Calculated properties

Compound & Space group & System & experiment & Functional & Remark & Volume per atom [A^3/atom] \\
\hline
ScAl$_{3}$B$_{8}$ & P6/mmm & - & - & r2SCAN meta-GGA & - & 9 \\
Ba$_{2}$AlNbO$_{6}$ & Fm$\bar{3}$m & - & - & SevenNet-l3i5 (machine-learned potential) & - & 13 \\
Si6CSn3Ge2 & C2 & - & - & HISS+SOC & - & 21 \\
CrCo$_{2}$GaC & P4/mmm & - & - & GGA-PBEsol & - & 11 \\
Pb$_{4}$SnSe$_{5}$ & R$\bar{3}$m & - & - & DFT-LDA & - & 27 \\
MnSiAl & P4$_{2}$/mmc & - & - & SevenNet-l3i5 (machine-learned potential) & - & 15 \\
CoAg5 & Cmmm & - & - & r2SCAN meta-GGA & not the ground state & 17 \\
In$_{2}$AlP$_{2}$Sb & P$\bar{3}$m1 & - & - & GGA-PBEsol & - & 21 \\
Si$_{4}$C$_{3}$Ge & Pmm2 & ε$_{biax}$ = +1% in the (001) plane & - & r2SCAN meta-GGA & - & 12 \\
Cd$_{2}$NH & R$\bar{3}$m & - & - & DFT-LDA & - & 13 \\
In$_{2}$Ge$_{2}$O$_{7}$ & Fd$\bar{3}$m & - & In2Ge2O7 (C2/m): volume 12.73 Å³/atom (300 K, diffraction) & TM & - & 11 \\
MoZrTa$_{2}$Si$_{2}$ & Fmm2 & - & - & r2SCAN meta-GGA & - & 16 \\
Nb2GaAl3 & R-3m & - & - & WC & - & 16 \\
NaO$_{4}$Cl & I$\bar{4}$2m & - & NaO4Cl (Cmcm): volume 13.58 Å³/atom (diffraction) & OFR2 & - & 13 \\
Cd$_{3}$Sn$_{3}$Se$_{2}$Te$_{4}$ & C2/m & - & - & HISS & - & 29 \\
LiCd$_{2}$AlSe$_{4}$ & I$\bar{4}$ & P = 2 GPa & - & SevenNet-l3i5 (machine-learned potential) & - & 25 \\
rhombohedral BeHgZn2S4 & R3m & [1-100] axis strained uniaxially by +0.75% & - & PET-OMAD-S+D3(BJ) (machine-learned potential) & - & 19 \\
ZnGePAs & Cc & - & - & r2SCAN meta-GGA & - & 21 \\
Ca$_{3}$ZnO & Pm$\bar{3}$m & - & - & GGA-PBEsol & - & 22 \\
half-Heusler ScPtSb & - & ε$_{biax}$ = -3% in the (110) plane & - & PET-MAD-S 1.6 (machine-learned potential) & - & 21 \\
Al$_{2}$Ge$_{4}$O$_{11}$ & P$\bar{1}$ & - & - & rVV10 & - & 14 \\
Ta2RuAl & Immm & - & - & GGA-PBEsol & - & 16 \\
In$_{2}$IClBr$_{4}$ & P1 & - & - & rev-vdW-DF2 & - & 33 \\
LaTeCl & Pnma & - & - & GGA-PBEsol & - & 27 \\